Computed values

When rock salt strontium monoselenide is calculated with DFT (PBEsol), the bulk modulus B<sub>0</sub> is 45 GPa. When it is measured, the bulk modulus is 45.2 GPa (powder).
When B<sub>4</sub>AsN<sub>3</sub> in P-43m is calculated with DFT (PBEsol), the bulk modulus B<sub>0</sub> is 270 GPa.